r2SCAN meta-GGA gives orthorhombic MnFeP₂ [No. 31] a ΔEf of -0.46 eV/atom.
Our DFT code (PBE-D4) gives TON-type SiGeO4 with 2 CF2 bridges a static dielectric constant εs of 4.33, a −ΔE_ads(H₂O) of 36.4 kJ mol⁻¹ and a ρ_calc of 2.63 g/cc.
GGA-PBE predicts that cubic LaMg₃ [No. 225] has a ΔEf of -0.14 eV/atom. Measurements on it find a formation enthalpy of -51.7 kJ/mol (DO3).
HSE06 hybrid DFT predicts that tetragonal Li₂BaTiS₄ [No. 121] has a computed bandgap of 3.15 eV.
band alignment in G0W0 (on r²SCAN's bands) gives triclinic TlSbF₈ (111̄) [No. 2] a G0W0 ionization potential of 12.45 eV and an E_vac − E_CBM (G0W0, most stable face) of 5.81 eV.
r²SCAN+rVV10 predicts that triclinic InTiSBr₅ [No. 2] has a crystal density of 4.32 g/cc, a decomposition energy (negative if stable) of 19 meV per atom and a cohesive energy Ec of 3.44 eV/atom.
HSE06 defect energies in mass action gives 4H-SiC, doped with 10^17.8 cm⁻³ Al, grown at 1550 °C with anion share 1 (remark: an upper limit) a log10 of the compensating charge concentration in cm⁻³ of 12.
r2SCAN meta-GGA predicts that rhombohedral Rh₄P₃Te₅ [No. 146] has a net spin moment of 0.00 Bohr magnetons per atom.
r²SCAN+rVV10 gives monoclinic BPSe₂S₂ [No. 5] a ΔEf of -0.22 eV/atom.
GGA-PBE predicts that BaAgGe [P63/mmc] has a crystal density of 5.98 g/cc, a decomposition energy (negative if stable) of 57 meV per atom, a cohesive energy Ec of 3.12 eV/atom and a N(EF) of 0.99 per eV per atom.
HSE06 hybrid DFT predicts that Sc3AlO6 [R-3] has a computed bandgap of 6.29 eV.
VASP (PBEsol with hybrid band edges) predicts that CuI with 30% CuBr, doped with 10^15 cm⁻³ Li, grown at 250 °C with anion share 0.85 has a log10 of the free hole concentration p in cm⁻³ of 18.52 and a log10 of the compensating charge concentration in cm⁻³ of 17.64.
GGA-PBE predicts that hexagonal KPtSb (0001) [No. 194] has a γ_surf of 0.33 J/m².
PBEsol ΔSCF, scaled to measurement gives monoclinic yttrium oxyfluoride [No. 14] an estimated E_abs (Ce³⁺, lowest 4f→5d) of 3.57 eV.
HSE (33% exact exchange) defect energies in mass action predicts that a crystal of SnS with sodium doping of 10^18 per cm³, thermally annealed at 275 °C following 500 °C growth at anion share 1 under hydrogen at 10^−2.5 bar (remark: hydrogen from H2 or its compound with the anion, whichever gives it the lower chemical potential) has a log10 of the free hole concentration p in cm⁻³ of 19.14, a log10 of the compensating charge concentration in cm⁻³ of 13.53 and a chemical potential excess over saturation of -0.384 eV.
r²SCAN+D4 gives cubic ThIrSb [No. 216] a net spin moment of 0.00 Bohr magnetons per atom.